{"compound": "rhombohedral PbLi8O6", "space_group": "R-3", "method": "DFT (PBEsol)", "unit cell dimension a [Å]": 5.535, "c-axis length [Å]": 15.64, "lab value": "a = 5.543, c = 15.63 Å (diffraction)"}
{"compound": "trigonal WSSe", "space_group": "P3m1", "system": "neutral missing S atom (site 4 of 4), supercell of 36 atoms", "method": "PBE+D3(BJ)", "calculated largest energy gap near the Fermi level [eV]": 0.370, "calculated energy of the lowest unoccupied state relative to the highest occupied state [eV]": 0.370, "lab value": "WSSe (P3m1): optical gap = 1.84 eV (film, 1 layer, photoluminescence band centre)"}
{"compound": "2H β-GaSe", "system": "freestanding sheet, 3 layers thick", "method": "PET-OMat-S+D3(BJ) (machine-learned potential)", "cleaving energy [J m-2]": 0.3}
{"compound": "tetragonal Mn2BaP2", "space_group": "I4/mmm", "system": "C-for-P substitution, 1 out of 10", "method": "r2SCAN meta-GGA", "average DOS within approximately ±0.4 eV of the Fermi level [states/eV per atom]": 0.533, "DOS spin polarization near EF [%]": -30.36, "M_tot per cell [μ_B]": 16.38, "largest local magnetic moment (spin contribution) [μ_B]": 1.680}
{"compound": "orthorhombic Ge2Si", "space_group": "Pmn2_1", "method": "HSE06 hybrid DFT", "calculated smallest valence-to-conduction band gap at the same k-point [eV]": 1.223}
{"compound": "trigonal ZnCdMg4O6", "space_group": "P-3m1", "system": "neutral Zn on the Cd site, supercell of 48 atoms", "method": "DFT (PBEsol)", "average outward relaxation of the first-neighbor shell around the defect [Å]": -0.101, "largest host-atom relaxation distance [Å]": 0.102}
{"compound": "B20 PtAl", "space_group": "P213", "system": "(001) surface, 9.8 Å film", "method": "r2SCAN meta-GGA", "remark": "doubtful: it includes the strain energy of another functional's geometry", "surface energy per unit area [J m-2]": 1.6}
{"compound": "monoclinic HfZrGeTiO8", "space_group": "P2", "method": "DFT (PBEsol)", "remark": "doubtful: it includes the strain energy of another functional's geometry", "ΔHf [eV atom⁻¹]": -2.9}
{"compound": "AlFe", "system": "(110)-oriented slab, about 8 Å thick, with rhodium in place of the outermost aluminum", "method": "RPBE", "average DOS within approximately ±0.2 eV of the Fermi level [states/eV per atom]": 0.983, "DOS spin polarization near EF [%]": -49.54, "largest local magnetic moment (spin contribution) [μ_B]": 3.069}
{"compound": "orthorhombic SnO", "space_group": "Pmn2_1", "system": "freestanding sheet, 1-layer-thick film", "method": "r2SCAN+rVV10", "cleaving energy [J m-2]": 0.4}
{"compound": "PaC2", "system": "(001) film, about 9 Å thick", "method": "r2SCAN meta-GGA", "average DOS within approximately ±0.2 eV of the Fermi level [states/eV per atom]": 0.698}
{"compound": "rhombohedral GaTe", "space_group": "R3m", "system": "freestanding sheet, 2 layers thick", "method": "HSE06@PBE", "remark": "doubtful", "CBM depth below vacuum [eV]": 3.8}
{"compound": "rhombohedral YLa", "space_group": "R3m", "system": "(11-20) face, 5.5-Å-thick slab", "method": "DFT (PBE)", "mean nearest-neighbour distance [Å]": 3.486, "film thickness measured between the outermost atomic centers [Å]": 3.756, "closest atom–atom distance [Å]": 3.396}
{"compound": "orthorhombic NiPtSi2", "space_group": "Pmn2_1", "method": "r2SCAN meta-GGA", "average DOS within approximately ±0.4 eV of the Fermi level [states/eV per atom]": 0.265}
{"compound": "cubic ZrSrO3", "space_group": "Pm-3m", "method": "HSE06@PBE", "calculated electronic band gap [eV]": 5.2}
{"compound": "rhombohedral CdCl2", "space_group": "R-3m", "system": "freestanding sheet, 3 layers thick", "method": "SCAN", "remark": "doubtful", "directionally averaged hole effective mass (harmonic mean) [m_e]": 1.111}